Calculated properties

We ran HSE06+D3 on tetragonal Ga$_4$SiAs$_2$S [I$\bar{4}$2m] and found that its heat of formation is -0.36 eV/atom.
We ran HSE06 on BaSrPb [Pnma] and found that its theoretical band gap is 0.45 eV.
We ran HSE06 on cubic potassium nickel trichloride (KNiCl$_3$) [Pm$\bar{3}$m] and found that its theoretical smallest direct band-gap energy E$_g$,dir is 3.54 eV.
We ran PBE on RuRh2Pd5 [R-3m] and found that its atomic volume is 14.8 Å^3/atom.
We ran PBE on TaNbC2 [R-3m] and found that its heat of formation is -0.57 eV/atom.
When Mn2GeTe3 [Pmn21] is calculated with r2SCAN+rVV10, the atomic volume is 28.8 Å^3/atom.
We ran r2SCAN+rVV10 on tetragonal BeC$_2$O$_4$ [I4/mcm] and found that its atomic volume is 11.1 Å^3/atom.
When monoclinic tantalum oxide dichloride (TaOCl$_2$) [C2/m] is calculated with vdW-DF3-opt2, the atomic volume is 19.9 Å^3/atom.
We ran r2SCAN+D3 on tetragonal Ti$_2$NbH$_2$ [I4/mmm] and found that its atomic volume is 11.0 Å^3/atom.
In experiments on BiMnO3 (monoclinic distorted perovskite, C2/c), the band gap is 0.9 eV (powder, soft X-ray emission and absorption). When BiMnO3 [P21/c] is calculated with r2SCAN+U, the theoretical smallest direct band-gap energy E$_g$,dir is 0.37 eV.
When orthorhombic KLaRe$_2$O$_6$ [Pmma] is calculated with r2SCAN, the maximum on-site magnetic moment is 1.06 Bohr magnetons, the saturation magnetisation μ_0M_s is 0.00 T and the energetic preference for ferromagnetism over the lowest-lying alternative ordering is -371 meV per magnetic atom.
When orthorhombic Zn$_2$NBr [Pna2$_1$] is calculated with r2SCAN, the ρ is 5.17 g/cc, the energy above the convex hull of competing phases is -105 meV/atom and the cohesive energy is 2.78 eV/atom.